DFT results

Calculations on TiRu4Ge3 (I4/mmm) with rev-vdW-DF2 yield a V/N of 14.1 Å³/atom.
Calculations on trigonal MgZnSe2 (P3m1) (+4.5% strain applied along the [0001] axis) with GGA-PBEsol yield a V/N of 24.7 Å³/atom.
Calculations on orthorhombic CuZnGa2 (Cmcm) (-1% (010) biaxial strain) with GGA-PBEsol yield a V/N of 14.9 Å³/atom.
With SG4, we obtain for tetragonal Ta2W3TiC6 (P4mm) a V/N of 10.4 Å³/atom.
With PET-OMat-S (machine-learned potential), we obtain for orthorhombic Co6PdRu (Pmm2) a V/N of 11.9 Å³/atom.
Calculations on monoclinic NbW2Mo4 (C2/m) (under 8 GPa pressure) with GGA-PBEsol yield a V/N of 15.3 Å³/atom.
With r²SCAN, we obtain for LiAg3 (Pm-3m) a V/N of 16.6 Å³/atom.
With GGA-PBEsol, we obtain for tetragonal CsAu2P (I4_1/amd) a V/N of 35.3 Å³/atom.
Calculations on tetragonal Ta5WMn4 (P4/mmm) (under 3 GPa pressure) with HISS yield a V/N of 14.6 Å³/atom.
Calculations on Ruddlesden–Popper K2SrTa2O7 with MACE-MPA-0 (machine-learned potential) yield a V/N of 14.9 Å³/atom. When it is measured, the volume is 14.42 Å³/atom (diffraction).
Calculations on tetragonal Ru2RhNiAl4 (P4mm) with TM yield a V/N of 12.9 Å³/atom.
With PET-OMat-S (machine-learned potential), we obtain for orthorhombic Mg4NiRhFe2Sb4 (I222) a V/N of 19.0 Å³/atom.
Calculations on orthorhombic In4PAsSb2 (Aem2) (under 0.5 GPa pressure) with MACE-MPA-0 (machine-learned potential) yield a V/N of 31.4 Å³/atom.
Calculations on cubic TiV2Mn (Fm-3m) with HSE yield a V/N of 12.8 Å³/atom.
Calculations on monoclinic Fe2CoMn3 (P2/m) (-1% (010) biaxial strain) with CHGNet 0.3.0 (machine-learned potential) yield a V/N of 10.5 Å³/atom.
With SG4, we obtain for AlB2-type NbB2 (+1.2% (10-10) biaxial strain) a V/N of 9.2 Å³/atom.
Calculations on trigonal Rh3Zn2Sb (P-3m1) with LDA yield a V/N of 14.1 Å³/atom.
With r²SCAN, we obtain for orthorhombic CoPt (Pnma) a V/N of 13.3 Å³/atom. Experiment gives CoPt (P4/mmm) a volume of 13.34 Å³/atom (diffraction).
With SevenNet-l3i5 (machine-learned potential), we obtain for monoclinic PdPt4 (C2/m) (+1% strain applied along the [010] axis) a V/N of 15.7 Å³/atom.
Calculations on hexagonal Y3RhAgPdGa3 (P-6) (-1.5% strain applied along the [11-20] axis) with CHGNet 0.3.0 (machine-learned potential) yield a V/N of 20.4 Å³/atom.
Calculations on orthorhombic MgAg2TeSe4 (Imma) (+0.5% (010) biaxial strain) with r²SCAN yield a V/N of 22.5 Å³/atom.
With r2SCAN+D3(BJ), we obtain for fcc Ar (Fm-3m) (-0.8% biaxial strain in the (111) plane) a V/N of 36.7 Å³/atom.
Calculations on Mg7CuO8 (R-3m) (at 5 GPa) with r²SCAN yield a V/N of 9.0 Å³/atom.
With rVV10, we obtain for monoclinic C6H16ClIN2Zn (C2/c) (under 1 GPa pressure) a V/N of 9.8 Å³/atom. Experiment gives C6H16ClIN2Zn (C2/c) at ambient pressure a volume of 10.90 Å³/atom (100 K, diffraction).